Computed values

At the LC-ωPBE+SOC level, In2O3 (space group P63/mmc) (at 4 GPa) shows a computed direct band gap of 8.338 eV. As measured, In2O3 (Ia-3) at ambient pressure has a band gap of 2.6 eV.
At the HSE06 level, LiInTe2 (space group P-3m1, #164) (uniaxially strained by +1.5% along [11-20]) shows a computed direct band gap of 1.518 eV, an energy relative to the unstrained structure of 0.901 meV atom⁻¹ and a longitudinal stress in uniaxial tension (+) or compression (−) of 0.694 GPa. Experimentally, unstrained LiInTe2 (chalcopyrite, I-42d) has a band gap of 1.46 eV.
At the HSE06 level, CdSiN2 (space group I-42d, #122) shows a computed direct band gap of 3.613 eV.
At the LDA level, SeO2 (space group P42/mbc) (+1.5% shear strain between [110] and [001]) shows a computed direct band gap of 3.818 eV.
According to B3LYP, InPO4 (space group F-43m, #216) has a computed direct band gap of 5.230 eV, a Hill-averaged shear modulus GH of 13.59 GPa, a VRH-averaged elastic modulus E of 38.92 GPa, an elastic stiffness c11 of 104.9 GPa, an elastic stiffness c12 of 91.56 GPa and an elastic stiffness c44 of 21.76 GPa.
At the HSE06 level, YAlO3 (space group P21/m, #11) shows a computed direct band gap of 6.203 eV.
At the HSE06 level, LiBiF6 (space group P312) shows a computed direct band gap of 5.369 eV.
According to HSE06, Cd3BeS2Te2 (space group P3m1) (at 6 GPa) has a computed direct band gap of 0.984 eV.
According to HISS+SOC, ordered Cd0.25Zn0.75S (space group P3m1, #156) has a computed direct band gap of 3.177 eV. Measurements on Cd0.25Zn0.75S (alloy, P63mc) find a band gap of 3.2 eV (film, optical absorption).
According to HSE06, ordered Ga0.25Al0.75As0.75Sb0.25 (space group P3m1, #156) has a computed direct band gap of 0.904 eV.
According to TPSSh, SbBr3 (space group P-1, #2) has a computed direct band gap of 2.774 eV.
According to HSE06+D3(BJ), Sn4TiS4Se6 (space group P3m1, #156) (at a pressure of 4 GPa) has a computed direct band gap of 0.829 eV.